crystal & symmetry & case & method & remark & result & expt. \\
\hline
ordered Hg₀.₅Zn₀.₅Al₃ & P4/mmm, #123 & -1.2% equibiaxial strain in (110) & r2SCAN & - & lattice parameter a 4.050 angstrom; unit-cell parameter c 8.011 angstrom; crystal density 5.407 g/cc; average nearest-neighbor distance ⟨dNN⟩ 2.793 angstrom; shortest Zn nearest-neighbour distance 2.779 angstrom; largest Zn–ligand distance in the first coordination shell 2.894 angstrom & - \\
InGaAlP₃ & Cm, #8 & -0.8% equibiaxial strain in (100) & r2SCAN & - & lattice parameter a 13.17 angstrom; lattice parameter b 3.925 angstrom; unit-cell parameter c 5.567 angstrom; crystal density 3.875 g/cc; average nearest-neighbor distance ⟨dNN⟩ 2.385 angstrom; shortest P nearest-neighbour distance 2.356 angstrom & - \\
Ga4Te3Se & P3m1 & - & PBE+D3(BJ) & - & lattice parameter a 4.007 angstrom; unit-cell parameter c 16.46 angstrom; crystal density 5.375 g/cc; average nearest-neighbor distance ⟨dNN⟩ 2.540 angstrom; shortest Te nearest-neighbour distance 2.658 angstrom; largest Te–ligand distance in the first coordination shell 2.662 angstrom & - \\
HfW2Mo3N6 & P-3m1 & at 8 GPa & PBEsol & - & lattice parameter a 2.837 angstrom; unit-cell parameter c 17.07 angstrom; crystal density 12.81 g/cc; average nearest-neighbor distance ⟨dNN⟩ 2.156 angstrom; shortest Mo nearest-neighbour distance 2.143 angstrom; largest Mo–ligand distance in the first coordination shell 2.179 angstrom & - \\
ordered CoSi₀.₅Ge₀.₅ & Pmc2₁, #26 & [100] axis strained uniaxially by +0.8% & PBE & - & lattice parameter a 3.069 angstrom; lattice parameter b 6.068 angstrom; unit-cell parameter c 5.358 angstrom; crystal density 7.274 g/cc; average nearest-neighbor distance ⟨dNN⟩ 2.311 angstrom; shortest Ge nearest-neighbour distance 2.334 angstrom & - \\
HfZrSO & P3m1, #156 & - & PBEsol & - & lattice parameter a 3.178 angstrom; unit-cell parameter c 6.541 angstrom; crystal density 9.223 g/cc; average nearest-neighbor distance ⟨dNN⟩ 2.412 angstrom & - \\
AgTlTe & Pnma & -0.8% biaxial strain in the (001) plane & PBE & - & lattice parameter a 8.692 angstrom; lattice parameter b 4.894 angstrom; unit-cell parameter c 8.153 angstrom; crystal density 8.423 g/cc; average nearest-neighbor distance ⟨dNN⟩ 3.017 angstrom; shortest Ag nearest-neighbour distance 2.843 angstrom & AgTlTe (Pnma): a = 8.754, b = 4.854, c = 7.75 Å (diffraction, on the paper's own axes) \\
Hg₄S₂TeSe & P4̄m2, #115 & +2.4% equibiaxial strain in (110) & PBEsol & - & lattice parameter a 4.305 angstrom; unit-cell parameter c 24.94 angstrom; crystal density 7.725 g/cc; average nearest-neighbor distance ⟨dNN⟩ 2.623 angstrom; shortest Te nearest-neighbour distance 2.796 angstrom; largest Te–ligand distance in the first coordination shell 2.800 angstrom & - \\
ordered GaTe₀.₅S₀.₅ & P6̄m2, #187 & -1.5% equibiaxial strain in (0001) & PBE+D3(BJ) & - & lattice parameter a 3.792 angstrom; unit-cell parameter c 16.14 angstrom; crystal density 4.944 g/cc; average nearest-neighbor distance ⟨dNN⟩ 2.459 angstrom; shortest S nearest-neighbour distance 2.403 angstrom; largest S–ligand distance in the first coordination shell 2.403 angstrom & - \\
Ta2W2MoN5 & C2 & at 6 GPa & PBEsol & - & lattice parameter a 6.375 angstrom; lattice parameter b 4.962 angstrom; unit-cell parameter c 6.400 angstrom; crystal density 14.69 g/cc; average nearest-neighbor distance ⟨dNN⟩ 2.167 angstrom; shortest N nearest-neighbour distance 2.161 angstrom & - \\
MnP-type FeAs & Pnma & -1.6% biaxial strain in the (001) plane & PBEsol & - & lattice parameter a 5.297 angstrom; lattice parameter b 3.167 angstrom; unit-cell parameter c 6.042 angstrom; crystal density 8.569 g/cc; average nearest-neighbor distance ⟨dNN⟩ 2.293 angstrom; shortest As nearest-neighbour distance 2.293 angstrom & FeAs (Pnma): a = 5.456, b = 3.328, c = 6.031 Å (4 K, neutron powder diffraction, on the paper's own axes); unstrained FeAs (Pnma): density = 7.86 g/cm³ \\
Cu6In3Al2GaO12 & P-31m & - & PBE & - & lattice parameter a 5.420 angstrom; unit-cell parameter c 11.65 angstrom; crystal density 5.837 g/cc; average nearest-neighbor distance ⟨dNN⟩ 1.919 angstrom; shortest Al nearest-neighbour distance 2.005 angstrom; largest Al–ligand distance in the first coordination shell 2.005 angstrom & - \\
BiF3 & Fm-3m & - & r2SCAN & - & lattice parameter a 5.709 angstrom; crystal density 9.495 g/cc; average nearest-neighbor distance ⟨dNN⟩ 2.472 angstrom & a = 5.865 Å (D0_3 (BiF3 type)), density = 8.3 g/cm³ (cubic, 298 K) \\
ordered Zr₀.₅Ti₀.₅H & Pm, #6 & -0.75% equibiaxial strain in (001) & PBE & - & lattice parameter a 5.679 angstrom; lattice parameter b 3.101 angstrom; unit-cell parameter c 7.870 angstrom; crystal density 5.093 g/cc; average nearest-neighbor distance ⟨dNN⟩ 1.919 angstrom; shortest Zr nearest-neighbour distance 2.005 angstrom & - \\
YInN2 & R-3m & at 1.5 GPa & PBEsol & - & lattice parameter a 3.398 angstrom; unit-cell parameter c 15.91 angstrom; crystal density 7.254 g/cc; average nearest-neighbor distance ⟨dNN⟩ 2.367 angstrom; shortest Y nearest-neighbour distance 2.371 angstrom; largest Y–ligand distance in the first coordination shell 2.371 angstrom & - \\
MnZnS₂ & Cm, #8 & +0.75% equibiaxial strain in (010) & PBEsol & - & lattice parameter a 6.536 angstrom; lattice parameter b 3.787 angstrom; unit-cell parameter c 6.720 angstrom; crystal density 3.890 g/cc; average nearest-neighbor distance ⟨dNN⟩ 2.314 angstrom; shortest Mn nearest-neighbour distance 2.304 angstrom & - \\
Cs₂PbZnBr₆ & P4/mmm, #123 & at a pressure of 1.5 GPa & PBE & - & lattice parameter a 5.711 angstrom; unit-cell parameter c 10.84 angstrom; crystal density 4.782 g/cc; average nearest-neighbor distance ⟨dNN⟩ 2.917 angstrom; average Zn-site bond length (6 nearest neighbors) 2.718 angstrom & - \\
TaNb₃As₂P₂ & Cm, #8 & - & PBE & - & lattice parameter a 12.06 angstrom; lattice parameter b 3.405 angstrom; unit-cell parameter c 6.830 angstrom; crystal density 8.286 g/cc; average nearest-neighbor distance ⟨dNN⟩ 2.560 angstrom; conventional unit-cell parameter β 106.3 deg & - \\
ordered In₀.₂₅Ga₀.₇₅Se & P3m1, #156 & [112̄0] axis strained uniaxially by +1.2% & PBE+D3(BJ) & - & lattice parameter a 3.835 angstrom; unit-cell parameter c 16.02 angstrom; crystal density 5.167 g/cc; average nearest-neighbor distance ⟨dNN⟩ 2.513 angstrom; shortest Ga nearest-neighbour distance 2.447 angstrom; largest Ga–ligand distance in the first coordination shell 2.620 angstrom & - \\
thortveitite-type Mg₂As₂O₇ & C2/m, #12 & -3% equibiaxial strain in (010) & PBE & - & lattice parameter a 6.448 angstrom; lattice parameter b 8.933 angstrom; unit-cell parameter c 4.685 angstrom; crystal density 3.930 g/cc; average nearest-neighbor distance ⟨dNN⟩ 1.764 angstrom; shortest O nearest-neighbour distance 1.691 angstrom & Mg2As2O7 (C2/m): a = 6.567, b = 8.524, c = 4.739 Å (X-ray diffraction, on the paper's own axes); unstrained Mg2As2O7 (thortveitite type, C2/m): density = 3.982 g/cm³ (directly measured density) \\
CrMnB₈ & P2/m, #10 & - & PBE & - & lattice parameter a 4.664 angstrom; lattice parameter b 2.895 angstrom; unit-cell parameter c 5.413 angstrom; crystal density 4.394 g/cc; average nearest-neighbor distance ⟨dNN⟩ 1.785 angstrom; conventional unit-cell parameter β 90.10 deg & - \\
Sb & I41/amd & - & r2SCAN & - & lattice parameter a 6.090 angstrom; unit-cell parameter c 3.140 angstrom; crystal density 6.945 g/cc; average nearest-neighbor distance ⟨dNN⟩ 3.140 angstrom; smallest separation between any antimony atom and another atom 3.140 angstrom & Sb (α, R-3m): density = 6684 kg/m³ (293 K) \\
In₂GaAlO₆ & Cm, #8 & -2.4% equibiaxial strain in (100) & r2SCAN & - & lattice parameter a 12.60 angstrom; lattice parameter b 3.120 angstrom; unit-cell parameter c 5.806 angstrom; crystal density 6.172 g/cc; average nearest-neighbor distance ⟨dNN⟩ 1.911 angstrom; shortest Al nearest-neighbour distance 1.748 angstrom & - \\
Mn5CuSe6 & R-3 & - & PBE & not the ground state & lattice parameter a 6.636 angstrom; crystal density 6.013 g/cc; average nearest-neighbor distance ⟨dNN⟩ 2.646 angstrom & - \\
ordered Si₀.₃₇₅Ge₀.₆₂₅ & Cm, #8 & +1.5% equibiaxial strain in (001) & r2SCAN & - & lattice parameter a 14.87 angstrom; lattice parameter b 3.989 angstrom; unit-cell parameter c 6.785 angstrom; crystal density 4.194 g/cc; average nearest-neighbor distance ⟨dNN⟩ 2.413 angstrom; shortest Si nearest-neighbour distance 2.400 angstrom & - \\
Mg₂ScTa & Pmm2, #25 & - & PBEsol & - & lattice parameter a 2.901 angstrom; lattice parameter b 5.275 angstrom; unit-cell parameter c 5.258 angstrom; crystal density 5.665 g/cc; average nearest-neighbor distance ⟨dNN⟩ 2.901 angstrom; shortest Sc nearest-neighbour distance 2.901 angstrom & - \\
AlCu & P4/mmm, #123 & +1.5% equibiaxial strain in (001) & PBEsol & - & lattice parameter a 2.860 angstrom; unit-cell parameter c 3.224 angstrom; crystal density 5.699 g/cc; average nearest-neighbor distance ⟨dNN⟩ 2.586 angstrom; shortest Cu nearest-neighbour distance 2.586 angstrom; largest Cu–ligand distance in the first coordination shell 2.860 angstrom & unstrained AlCu (body-centered orthorhombic): density = 5.13 g/cm³ \\
ZrPCl & P3m1 & +1.6% biaxial strain in the (0001) plane & PBE+D3(BJ) & - & lattice parameter a 3.720 angstrom; unit-cell parameter c 5.878 angstrom; crystal density 3.715 g/cc; average nearest-neighbor distance ⟨dNN⟩ 2.587 angstrom; shortest Zr nearest-neighbour distance 2.515 angstrom; largest Zr–ligand distance in the first coordination shell 2.731 angstrom & - \\
Y₂PtZn & P4/mmm, #123 & +0.5% equibiaxial strain in (001) & PBE & - & lattice parameter a 3.571 angstrom; unit-cell parameter c 6.986 angstrom; crystal density 8.168 g/cc; average nearest-neighbor distance ⟨dNN⟩ 3.050 angstrom; shortest Zn nearest-neighbour distance 3.113 angstrom; largest Zn–ligand distance in the first coordination shell 3.113 angstrom & - \\
CuAu-ordered AlGaN2 & P-4m2 & - & PBEsol & - & lattice parameter a 3.142 angstrom; unit-cell parameter c 4.424 angstrom; crystal density 4.741 g/cc; average nearest-neighbor distance ⟨dNN⟩ 1.909 angstrom; shortest Al nearest-neighbour distance 1.895 angstrom; largest Al–ligand distance in the first coordination shell 1.895 angstrom & - \\
CuTaS₃ & Pnma, #62 & +1% equibiaxial strain in (001) & r2SCAN & - & lattice parameter a 9.648 angstrom; lattice parameter b 3.548 angstrom; unit-cell parameter c 11.77 angstrom; crystal density 5.616 g/cc; average nearest-neighbor distance ⟨dNN⟩ 2.278 angstrom; shortest S nearest-neighbour distance 2.269 angstrom & CuTaS3 (Pnma): a = 9.49, b = 3.53, c = 11.82 Å (diffraction, on the paper's own axes) \\
InGaO₃ & R32, #155 & -0.5% equibiaxial strain in (112̄0) & PBE & - & lattice parameter a 5.331 angstrom; unit-cell parameter c 14.05 angstrom; crystal density 6.669 g/cc; average nearest-neighbor distance ⟨dNN⟩ 2.050 angstrom; shortest Ga nearest-neighbour distance 1.997 angstrom; largest Ga–ligand distance in the first coordination shell 2.103 angstrom & - \\